LiCrBr4 (#10), 2D slab, N = 3 layers by HISS => theoretical band gap 2.91 eV
ScZr2N3 (#164), (10-10) face, 5.5 Å slab by r2SCAN meta-GGA => density of states within about 0.2 eV of the Fermi level 0.496 states/eV per atom
MnCo4 (#87), (110) face, 7.7 Å slab by GGA-PBEsol => work function 4.45 eV
MgAu8Al2 (#2), point defect V_Au^0 (13-fold site), periodic cell with 33 atoms by GGA-PBEsol => density of states within about 0.4 eV of the Fermi level 0.259 states/eV per atom
MgPb3S4 (#166), (10-10) face, 5.8 Å slab by HSE06 hybrid DFT => electron affinity 4.24 eV
orthorhombic AgInS2, (100) face, 10.5 Å slab by vdW-DF2 (remark: doubtful: it includes the strain energy of another functional's geometry) => surface energy 0.44 J/m²
W3VS7Te (#1), point defect Ta_W (next to 6 S), 1 out of 6 by PBEsol+DMFT => largest lasting moment of a d shell in the paramagnet 0.409 μB, largest instantaneous moment of a d shell 1.830 μB
Mg4RhAu2Ag (#166), (11-20) face, 4.5 Å slab by HSE06 hybrid DFT => theoretical band gap 0.00 eV
diamond-cubic Ge (#227) by GFN1-xTB (tight binding) => Poisson's ratio (Hill average) 0.294, longitudinal speed of sound in a polycrystal 4.796 km/s, transverse speed of sound in a polycrystal 2.592 km/s, elastic Debye temperature 297.1 K [expt.: Poisson's ratio = 0.26 (diamond, 300 K), longitudinal speed of sound = 5400 m/s (low frequency), transverse speed of sound = 3.18 km/s (298 K, quasi-isotropic), Debye temperature = 370 K (diamond, 0 K)]
RuTlF6 (#148) by MS0 => theoretical widest gap near the Fermi level 1.503 eV, theoretical gap between filled and empty levels 1.503 eV
Li2ZrO3 (#65), (010) face, 4.7 Å slab by HSE06 hybrid DFT => electron affinity 1.54 eV
Y4InSe3 (I4/mmm) by r2SCAN+SOC => density of states within about 0.4 eV of the Fermi level 0.299 states/eV per atom
ZrNi3Zn2 (#164), (10-10) face, 7.2 Å slab by GGA-PBEsol => surface energy 1.89 J/m²
Sr3SiO (#62), (100) face, 7.1 Å slab by GGA-PBEsol => theoretical band gap 0.16 eV [expt.: bulk Sr3SiO (Pnma): band gap = 0.84 eV (powder, diffuse reflectance)]
Sr4Cu4Si7Ge (Cm) by HSE06 hybrid DFT (remark: doubtful: it includes the strain energy of another functional's geometry) => energy of formation -0.32 eV per atom
K2PbHgCl6 (R3) by r2SCAN+rVV10 => theoretical widest gap near the Fermi level 2.181 eV, theoretical gap between filled and empty levels 2.181 eV
TiRu2RhAl2 (#99) by LAK => density of states within about 0.4 eV of the Fermi level 0.348 states/eV per atom
Fe4Pt2Pd (#107) by PBEsol+DMFT => largest lasting moment of a d shell in the paramagnet 2.375 μB, largest instantaneous moment of a d shell 2.662 μB
φ-AgIn2 (#140) by r2SCAN meta-GGA (remark: doubtful) => density of states within about 0.4 eV of the Fermi level 0.345 states/eV per atom
ZrS3 (#11), 2D slab, N = 2 layers by HSE06+D3 => mean distance to the nearest neighbour 2.322 Å, height between the outermost atoms 15.02 Å, mean spacing of the layers 9.138 Å
Ca2AsH (#63), point defect V_As^0, periodic cell with 32 atoms by r2SCAN meta-GGA => net spin moment of the cell 1 μB, largest spin moment on one atom 0.046 μB
CuAuSn (I4/mmm) by r2SCAN+SOC => density of states within about 0.4 eV of the Fermi level 0.289 states/eV per atom
YbAu2 (#139), point defect Y_Yb, 1 out of 9 by r2SCAN meta-GGA (remark: doubtful) => density of states within about 0.4 eV of the Fermi level 4.490 states/eV per atom
Pd5InGe (P4/mmm), Au substituting for Pd (12-fold site), 1 in 20 by rev-vdW-DF2 => density of states within about 0.4 eV of the Fermi level 0.327 states/eV per atom
TlCdAsBr6 (#149), point defect Tl_Br^0, 27-atom cell, chemical potentials of the pure elements by BLYP (remark: doubtful: it includes the strain energy of another functional's geometry) => defect formation energy 1.55 eV
Ba2LaFeO6 (#225) by mBEEF (remark: not the ground state) => largest spin moment on one atom 2.541 μB
Au5Ag (P4/mmm), neutral Ag vacancy, 24-atom cell, Ag-rich by HSE06 hybrid DFT (remark: doubtful: it includes the strain energy of another functional's geometry) => defect formation energy 0.91 eV
CaMg6Gd (#187) by GGA-PBEsol => volume 25.5 Å³ per atom
CdZnGeO4 (#8) by MACE-MPA-0 (machine-learned potential) => bulk modulus 136 GPa
Ga2Al3AsSb4 (#8) by rMS-RPBEl (remark: doubtful) => mean electron mass 0.08 electron masses
K2AuIBr4 (#12) by HSE06 hybrid DFT => mean electron mass 0.20 electron masses
Au2GaSb (#122) by HISS => density of states within about 0.2 eV of the Fermi level 0.336 states/eV per atom